DFT results

* RbSiH2 (C2): MACE-MPA-0 (machine-learned potential) (remark: without LO-TO splitting) maximum zone-center phonon frequency (no LO-TO splitting) 1849 cm-1
* AuPt2Zn intermetallic (I-4m2), -3% biaxial strain in the (001) plane, other dimensions held: r2SCAN meta-GGA (remark: without LO-TO splitting) maximum zone-center phonon frequency (no LO-TO splitting) 202 cm-1
* Ca8AgPd3 (P422): MACE-MPA-0 (machine-learned potential) (remark: without LO-TO splitting) maximum zone-center phonon frequency (no LO-TO splitting) 183 cm-1
* strontium mercury indium germanide (SrHgIn2Ge) (I4mm): r2SCAN meta-GGA (remark: without LO-TO splitting) maximum zone-center phonon frequency (no LO-TO splitting) 185 cm-1
* niobium tungsten titanium carbide (NbWTiC3) (P3m1), on the lattice of NbWSiC3: r2SCAN meta-GGA (remark: without LO-TO splitting) maximum zone-center phonon frequency (no LO-TO splitting) 753 cm-1
* Cs4SSe (R-3m): PET-OMAD-S (machine-learned potential) (remark: without LO-TO splitting) maximum zone-center phonon frequency (no LO-TO splitting) 141 cm-1
* zirconium cobalt boride (ZrCo3B) (Pm-3m), on the lattice of ZrRh3B: HSE06 hybrid DFT (remark: without LO-TO splitting) maximum zone-center phonon frequency (no LO-TO splitting) 546 cm-1
* Zn5SSe4 (I-4): Stillinger-Weber (force field) (remark: without LO-TO splitting) maximum zone-center phonon frequency (no LO-TO splitting) 426 cm-1
* B1 lead monosulfide, +1% biaxial strain in the (111) plane: PET-OMAD-S (machine-learned potential) (remark: without LO-TO splitting) maximum zone-center phonon frequency (no LO-TO splitting) 72 cm-1; vs experimental value: unstrained PbS (Fm-3m): highest zone-centre phonon = 65.04 cm⁻¹ (300 K, zone-centre TO phonon)
* MgScZn intermetallic (P-62m): r2SCAN meta-GGA (remark: without LO-TO splitting) maximum zone-center phonon frequency (no LO-TO splitting) 284 cm-1
* MgCu2Ga (P4/mmm), +1.2% shear strain between [100] and [001]: r2SCAN meta-GGA (remark: without LO-TO splitting) maximum zone-center phonon frequency (no LO-TO splitting) 305 cm-1
* Hg4MgSe4Te (I-4m2), +2.4% biaxial strain in the (001) plane: PET-OMat-S (machine-learned potential) (remark: without LO-TO splitting) maximum zone-center phonon frequency (no LO-TO splitting) 253 cm-1
* Al5P3BiSb (R3m), +3.6% shear strain between [1-100] and [0001]: DFT (PBEsol) (remark: without LO-TO splitting) maximum zone-center phonon frequency (no LO-TO splitting) 432 cm-1
* zirconium manganese oxide (ZrMn2O6) (P-31m), at 5 GPa: MACE-MPA-0 (machine-learned potential) (remark: not the ground state; without LO-TO splitting) maximum zone-center phonon frequency (no LO-TO splitting) 706 cm-1
* CaCuAl6 intermetallic (P4/mmm): HSE06 hybrid DFT (remark: without LO-TO splitting) maximum zone-center phonon frequency (no LO-TO splitting) 418 cm-1
* Ta2Si3C5 (P3m1): r2SCAN meta-GGA (remark: without LO-TO splitting) maximum zone-center phonon frequency (no LO-TO splitting) 819 cm-1
* HgPb3Se2Te2 (R3m): HSE06 hybrid DFT (remark: without LO-TO splitting) maximum zone-center phonon frequency (no LO-TO splitting) 142 cm-1
* magnesium tin selenide (Mg3SnSe4) (P4/mmm): r2SCAN meta-GGA (remark: without LO-TO splitting) maximum zone-center phonon frequency (no LO-TO splitting) 260 cm-1
* MgCuZn2 (P4/mmm): DFT (PBEsol) (remark: without LO-TO splitting) maximum zone-center phonon frequency (no LO-TO splitting) 235 cm-1
* platinum mercury oxide (Pt3HgO6) (Cmmm): DFT (PBEsol) (remark: without LO-TO splitting) maximum zone-center phonon frequency (no LO-TO splitting) 669 cm-1
* ScMnAsO (P4/nmm), -0.5% biaxial strain in the (001) plane: CHGNet 0.3.0 (machine-learned potential) (remark: without LO-TO splitting) maximum zone-center phonon frequency (no LO-TO splitting) 500 cm-1
* germanium(II) sulfide (P3m1), +2% biaxial strain in the (0001) plane, other dimensions held: rev-vdW-DF2 (remark: without LO-TO splitting) maximum zone-center phonon frequency (no LO-TO splitting) 330 cm-1
* Ca4N2Se (Cmcm): r2SCAN meta-GGA (remark: without LO-TO splitting) maximum zone-center phonon frequency (no LO-TO splitting) 517 cm-1
* CuLi4NCl2 (Immm): DFT (PBEsol) (remark: without LO-TO splitting) maximum zone-center phonon frequency (no LO-TO splitting) 817 cm-1